DFT results

Task: estimate the PBE result for cubic perovskite CaSnO3 [Pm-3m].
Answer: electron band mass 0.20 mₑ

Q: What does r2SCAN give for fluorite-type CoSi2 [Fm-3m] ((001) biaxial strain, ε = -2%)?
A: The volume is 12 A^3/atom.
When unstrained CoSi2 (Fm-3m) is measured, the volume is 12.87 Å³/atom (diffraction).